crystal & symmetry & system & functional & remark & result & expt. \\
\hline
3R-InCuO2 & - & -3% [0001] uniaxial strain, lateral dimensions fixed & PBE & - & ⟨d_NN⟩ 1.909 angstrom; shortest Cu nearest-neighbour distance 1.815 angstrom; d_max from Cu to its first coordination shell 1.815 angstrom & - \\
zirconium tin telluride ZrSnTe4 & - & freestanding sheet & PET-OMat-S (machine-learned potential) & - & heat of formation -0.48 eV atom⁻¹ & - \\
Fe-Co-Ni compound Fe2Co3Ni & P3m1 & - & EAM (force field) & - & volume per atom 11.3 Å³ per atom & - \\
hafnium zirconium carbide Hf5Zr2C7 & C2/m & -2% (100) biaxial strain & PET-OMAD-S (machine-learned potential) & - & elastic strain energy 14.30 meV/atom; average of the two in-plane principal stresses (tension taken as positive) -9.718 GPa & - \\
Cd4CoO5 & C2/m & - & PBE+U & - & volume per atom 12.9 Å³ per atom & - \\
Ge3Si & P-6m2 & - & PET-OMAD-S (machine-learned potential) & without LO-TO splitting & maximum zone-center phonon frequency (no LO-TO splitting) 387 cm⁻¹ & - \\
potassium tantalum niobium oxide K2TaNbO6 & R3m & +3% (0001) biaxial strain & PBE & - & strain perpendicular to the (0001) plane -1.210 % & - \\
yttrium aluminum nitride Y4AlN5 & C2/m & - & MACE-MPA-0 (machine-learned potential) & without LO-TO splitting & maximum zone-center phonon frequency (no LO-TO splitting) 576 cm⁻¹ & - \\
rock-salt LaSb & Fm-3m & - & PET-OMat-S (machine-learned potential) & - & volume per atom 35.1 Å³ per atom & volume = 34.35 Å³/atom (diffraction) \\
PbGeAs2 & R3m & - & PBE+D3(BJ) & - & heat of formation 0.16 eV atom⁻¹ & - \\
Ti-Al compound TiAl & R-3m & - & SCAN & doubtful: it includes the strain energy of another functional's geometry & heat of formation -0.22 eV atom⁻¹ & TiAl (P4/mmm): formation enthalpy = -75 kJ/mol \\
trigonal Se & - & - & LDA & - & volume per atom 23.1 Å³ per atom & volume = 27.26 Å³/atom (diffraction) \\
In3TeSeS & Cm & at 4.5 GPa & PBE+D3(BJ) & doubtful: the gap is so narrow that the bands may be inverted & hole eff. mass (directional harmonic avg.) 0.305 m_0 & - \\
BaSrHf2O6 & Cmmm & -1.5% uniaxial strain along [100] & MACE-MPA-0 (machine-learned potential) & - & volume per atom 14.4 Å³ per atom & - \\
tantalum oxide Ta2O5 & Cmmm & +2% [010] uniaxial strain, lateral dimensions fixed & PBE & - & ⟨d_NN⟩ 1.958 angstrom; shortest Ta nearest-neighbour distance 1.933 angstrom; d_max from Ta to its first coordination shell 2.280 angstrom & - \\
Co3PO7 & R3m & in the unit cell of Fe3PO7 & PBEsol & - & average DOS within approximately ±0.4 eV of the Fermi level 0.878 states/eV per atom; spin polarization near E_F -43.95 %; maximum local spin moment 2.824 μ_B & - \\
cubic SrZrO3 & Pm-3m & at 7.5 GPa & LAK & - & effective mass of electrons 0.51 m_0 & - \\
Nb2Ag2O3Se3 & R3 & at 16 GPa & PBE & doubtful & average DOS within approximately ±0.2 eV of the Fermi level 0.273 states/eV per atom & - \\
nickel platinum oxide NiPtO4 & - & freestanding sheet, biaxial in-plane strain ε = +1% & PBEsol & - & E_vac − E_VBM 7.28 eV & - \\
ordered Sc0.5In0.5N & R-3m & - & LDA & - & effective mass of electrons 0.39 m_0 & - \\
Si3C & R3m & -4.5% uniaxial strain along [1-100], other dimensions held & PBE & - & calculated VBM–CBM gap 0.00 eV & - \\
In5P2AsN2 & Cm & - & r2SCAN & - & heat of formation -0.15 eV atom⁻¹ & - \\
BiSbTe3 & - & freestanding sheet, biaxial in-plane strain ε = +2.4% & PBEsol & - & ⟨d_NN⟩ 3.061 angstrom; vertical distance between the top and bottom atoms 7.245 angstrom; shortest Bi nearest-neighbour distance 3.057 angstrom; d_max from Bi to its first coordination shell 3.240 angstrom & - \\
ordered Si0.5Ge2.5N4 & Pm & - & PET-OMAD-S+D3(BJ) (machine-learned potential) & - & volume per atom 11.9 Å³ per atom & - \\
barium ruthenium manganese oxide Ba3RuMn2O9 & R3m & - & PBE & - & magnetic moment 0.13 μB per atom & - \\
BaPbHf2S6 & P4/mmm & - & PBEsol & - & calculated density 6.226 g/cm³; ⟨d_NN⟩ 2.658 angstrom; lattice constant a 4.923 angstrom; c 9.835 angstrom; mean distance between the hafnium site and the 6 closest atoms 2.461 angstrom & - \\
Cu2ScGaO4 & Imm2 & - & SevenNet-0 (machine-learned potential) & without LO-TO splitting & maximum zone-center phonon frequency (no LO-TO splitting) 715 cm⁻¹ & - \\
Hf4CAs4 & I4/mmm & - & PET-OMat-S (machine-learned potential) & - & heat of formation -0.37 eV atom⁻¹ & - \\
zinc chromium oxide ZnCr2O4 & I41/amd & +0.75% (001) biaxial strain & LDA & - & magnetic moment 0.00 μB per atom & - \\
ordered Hg0.5Zn0.5Te & P-4m2 & [110] axis strained uniaxially by -2.25% & PET-OMat-S+D3(BJ) (machine-learned potential) & - & lowest zone-center optical phonon frequency (negative if imaginary) 26.50 cm⁻¹ & - \\
gold gallium selenide AuGaSe2 & P3m1 & - & revPBE & - & average DOS within approximately ±0.2 eV of the Fermi level 0.257 states/eV per atom; average Fermi velocity 3.619 10⁵ m/s & - \\
cubic perovskite NbBaO3 & - & [110] axis strained uniaxially by +0.75% & CHGNet 0.3.0 (machine-learned potential) & - & elastic strain energy 0.330 meV/atom; uniaxial stress σ (positive in tension) 0.945 GPa & - \\